DFT results

| Compound | Space group | System | lab value | Functional | Remark | Result |
|---|---|---|---|---|---|---|
| tetragonal HI₃K₄ | P4/mmm | - | - | PBE+D3(BJ) | - | computed smallest direct gap 3.518 eV |
| rhombohedral ZnSnO₃ (zinc tin trioxide) | R32 | cell parameters taken from CdSnO₃ | - | PBE+D3 | - | electron band mass 0.11 m₀ |
| tetragonal C₂GeMn₆Pb | P4/mmm | - | - | LDA | doubtful: the average over energy may be far from the value at the Fermi level itself, and can even change the other way | average DOS within approximately ±0.2 eV of the Fermi level 0.848 states/eV per atom; spin polarization around the Fermi energy -44.58 % |
| orthorhombic intermetallic Ag₅CuIn₂ | Pmm2 | uniaxially strained by +2% along [010] | - | PBE | - | a 4.755 Å; unit cell dimension b 6.019 Å; c-axis length 5.124 Å; ρ_calc 9.426 g/cm³; nearest-neighbor distance averaged over all atoms 2.911 Å; minimum distance from In to its nearest neighbors 2.891 Å |
| tetragonal BCd₃N₃ | P4/mmm | uniaxial [100] strain of +2%, laterally clamped | - | WC | - | average DOS within approximately ±0.2 eV of the Fermi level 0.086 states/eV per atom; total energy per atom referenced to zero strain 3.287 meV/atom; stress along the uniaxial loading direction (positive for tension) 3.953 GPa |
| hexagonal HgS (mercuric sulfide) | P6₃mc | (0001) plane strained biaxially by +2.25%, remaining dimensions unchanged | unstrained HgS (phase not stated): band gap = 2.0 eV (pigment vermilion) | PBEsol+D3(BJ) | - | computed bandgap 0.00 eV |
| orthorhombic hafnium tin oxide (HfSnO₄) | Cmmm | +2.4% biaxial strain parallel to (001) | - | CHGNet 0.3.0+D3(BJ) (machine-learned potential) | - | volume 12.9 Å3/atom |
| hexagonal cobalt germanide (Co₃Ge₂) | P-6m2 | uniaxially strained by -1.5% along [0001] | - | optB88-vdW | - | average DOS within approximately ±0.2 eV of the Fermi level 0.840 states/eV per atom; spin polarization around the Fermi energy -22.70 %; maximum local spin moment 0.765 Bohr magnetons |
| cubic perovskite strontium tin oxide | - | - | SrSnO3 (perovskite, Pnma): optical gap = 4.06 eV | r²SCAN+D3(BJ) | - | computed bandgap 2.15 eV |
| ordered W₀.₅Mo₀.₅O₃ | - | 2D slab | - | PBEsol | - | a 3.734 Å; unit cell dimension b 3.759 Å; nearest-neighbor distance averaged over all atoms 1.801 Å; thickness t measured between outermost atomic centres 6.349 Å; minimum distance from W to its nearest neighbors 1.698 Å; distance from W to its farthest first-shell neighbor 1.938 Å |
| L12 Ni₃Pd | - | FM spin arrangement | - | PBEsol | doubtful | Fermi velocity averaged over the Fermi surface 2.468 10⁵ m/s |
| cubic intermetallic LiPdAl₂ | Fm-3m | - | volume = 13.81 Å³/atom (diffraction) | PBE | - | volume 14.2 Å3/atom |
| L12 FePt3 | Pm-3m | - | ordered moment = 3.3 μB (for Fe, neutron diffraction) | PBE | not the ground state | average DOS within approximately ±0.2 eV of the Fermi level 1.063 states/eV per atom; Fermi velocity averaged over the Fermi surface 3.030 10⁵ m/s; spin polarization around the Fermi energy -37.51 %; maximum local spin moment 3.183 Bohr magnetons |
| trigonal C₅GeSi₅Sn | P3 | - | - | PET-OMat-S (machine-learned potential) | - | volume 12.8 Å3/atom |
| PdAg3Co2Sn2 | Pm | - | - | PET-OMat-S (machine-learned potential) | - | E_f 0.08 eV atom⁻¹ |
| trigonal lithium copper bromide (Li₂CuBr₃) | P-3m1 | - | - | PBEsol | - | C33 60.32 GPa; C44 13.30 GPa; ν_VRH 0.329; polycrystalline longitudinal sound velocity 3.562 km s⁻¹; isotropic aggregate V_S 1.800 km s⁻¹; elastic-constant Debye temperature T_D 223.2 K |
| 2H-WS2 | P63/mmc | -1.5% uniaxial strain along [11-20] | - | GFN1-xTB (tight binding) | doubtful: it relaxed to a cell whose proportions differ from the given one's by over 8% | wavenumber of the lowest-lying optical phonon at the Brillouin zone centre (negative if imaginary) 22.32 cm⁻¹ |
| trigonal ordered Hg₀.₅Zn₀.₅S | P3m1 | -2% biaxial strain parallel to (0001) | - | LDA | - | out-of-plane strain ε_⊥ for the (0001) orientation 1.582 % |
| tetragonal scandium iridium silicide (ScIrSi₃) | I4mm | uniaxially strained by +4.5% along [110] | - | PBEsol | - | volume 16.3 Å3/atom |
| Pt2Ni2SiGe3 | Pm | -0.5% uniaxial strain along [001] | - | PBE | - | volume 15.1 Å3/atom |
| Ti3Nb2N5 | R-3m | -0.8% biaxial strain in the (10-10) plane | - | PBEsol | - | average DOS within approximately ±0.2 eV of the Fermi level 0.414 states/eV per atom; total energy per atom referenced to zero strain 2.291 meV/atom; ⟨σ_∥⟩ (tension positive) -4.568 GPa |
| monoclinic titanium niobium oxide (TiNbO₄) | P2₁ | - | - | r2SCAN | doubtful: it includes the strain energy of another functional's geometry | E_f -2.98 eV atom⁻¹ |
| PbSi4C2Ge3 | R3m | -2.4% biaxial strain in the (0001) plane | - | GFN1-xTB (tight binding) | - | average DOS within approximately ±0.2 eV of the Fermi level 0.308 states/eV per atom |
| trigonal ordered W₀.₅Mo₀.₅Se₁.₂₅Te₀.₇₅ | P3m1 | - | - | PET-OMat-S+D3(BJ) (machine-learned potential) | without LO-TO splitting | ω_max(Γ) 324 cm⁻¹ |
| trigonal C₄Hf₂SiW | P3m1 | at 4 GPa | - | PBEsol | - | average DOS within approximately ±0.2 eV of the Fermi level 0.459 states/eV per atom |
| trigonal tantalum tungsten molybdenum nitride (TaWMo₃N₅) | P3m1 | - | - | PET-OMAD-S (machine-learned potential) | - | bulk modulus B 333 GPa |
| In | Fm-3m | - | - | LDA (VWN) | doubtful: it includes the strain energy of another functional's geometry | ΔE vs. BCC -17.29 meV/atom |
| Mo | Im-3m | - | - | PBE | - | average DOS within approximately ±0.2 eV of the Fermi level 0.624 states/eV per atom; Fermi velocity averaged over the Fermi surface 7.857 10⁵ m/s |
| monoclinic AlNbO4 | C2/m | +4.5% biaxial strain in the (100) plane, other dimensions held | - | PBE | - | nearest-neighbor distance averaged over all atoms 1.904 Å; minimum distance from Al to its nearest neighbors 1.918 Å; distance from Al to its farthest first-shell neighbor 2.033 Å |
| monoclinic ordered In₀.₂₅Ga₀.₅Al₀.₂₅As | Pm | - | - | PBEsol | - | ρ_calc 5.019 g/cm³; nearest-neighbor distance averaged over all atoms 2.474 Å; a 5.759 Å; unit cell dimension b 4.080 Å; c-axis length 8.179 Å; ∠(a, c) of the conventional cell 90.04 deg |
| MgNiO2 | R-3m | +2.4% biaxial strain in the (0001) plane | - | PBEsol | - | out-of-plane strain ε_⊥ for the (0001) orientation -1.907 % |
| monoclinic ordered Si₀.₅Ge₂.₅N₄ | Pm | uniaxially strained by +1.5% along [001] | - | PBEsol | - | wavenumber of the lowest-lying optical phonon at the Brillouin zone centre (negative if imaginary) 110.3 cm⁻¹ |